Calculated properties

A neutral selenium antisite on the hafnium site in a sheet of ordered Hf0.75Ti0.25Se2 (36-atom host supercell) was studied in DFT-PBE, where its electron affinity equals 5.1 eV.
The (11-20) surface of lanthanum gold oxide (LaAuO2) (space group R-3m, No. 166) (7.8 Å slab) was studied in MS2, where its electron affinity equals 1.8 eV.
The (0 1 0) surface of ordered Mg0.5Zn0.5O (space group Cm, No. 8) (4.9 Å slab) was studied in DFT-r2SCAN, where its electron affinity equals 3.2 eV.
Within DFT-PBEsol, the (010) surface of AlTaO4 (space group C2/c) (10.0 Å film) is found to have an electron affinity of 3.9 eV.
The (11-20) surface of ordered Cd0.5Hg0.5Se (space group P3m1, No. 156) (4.4 Å slab) was studied in PBE+D3(BJ), where its electron affinity equals 4.0 eV.
The (10-10) surface of alpha-gallium(III) nitride (11.0 Å slab) was studied in DFT-PBE, where its electron affinity equals 3.8 eV. Experiment gives it an electron affinity of 4.06 eV ((10-10) face, scanning tunnelling spectroscopy in vacuum).
A (0001) film of magnesium metatitanate (thickness ≈ 9 Å, Sn substituted for the outermost Mg) was studied in r2SCAN+rVV10, where its electron affinity equals 3.0 eV.
Within DFT (LDA), the (0001) surface of 4H-Ge (space group P63/mmc) (13.3 Å film, hydrogen-capped) is found to have an electron affinity of 4.3 eV.
The (0 0 1) surface of aluminum nitride (space group Fm-3m, No. 225) (22.2 Å slab) was studied in DFT-PBEsol, where its electron affinity equals 1.4 eV. As measured, AlN (phase not stated) has an electron affinity of 1.9 eV (clean surface, approximate).
Within DFT-PBE, the (0 1 0) surface of beta-NOTa (space group P21/c, No. 14) (5.1 Å slab) is found to have an electron affinity of 2.6 eV.
Within HSE06@PBE, a sheet of Bi2Te2S (space group R-3m) (2 layers) is found to have an electron affinity of 4.4 eV.
The (11-20) surface of CuPt-ordered In0.5Ga0.5Sb (8.9 Å slab) was studied in DFT-PBE, where its electron affinity equals 3.9 eV.
Within DFT-PBEsol, the (1 0 0) surface of anatase hafnium dioxide (space group I41/amd, No. 141) (4.0 Å slab) is found to have an electron affinity of 2.9 eV. Measurements on HfO2 (phase not stated) find an electron affinity of 2.7 eV.
The (0 0 1) surface of lithium hexafluorotitanate (space group P42/mnm, No. 136) (18.1 Å slab) was studied in DFT-PBE, where its electron affinity equals 3.8 eV.
A sheet of Ga3SeS2 was studied in PBE+D3(BJ), where its electron affinity equals 3.8 eV.
Within DFT-PBE, the (11-20) surface of SrAl2Si2 (space group P-3m1) (4.2 Å film) is found to have an electron affinity of 3.3 eV.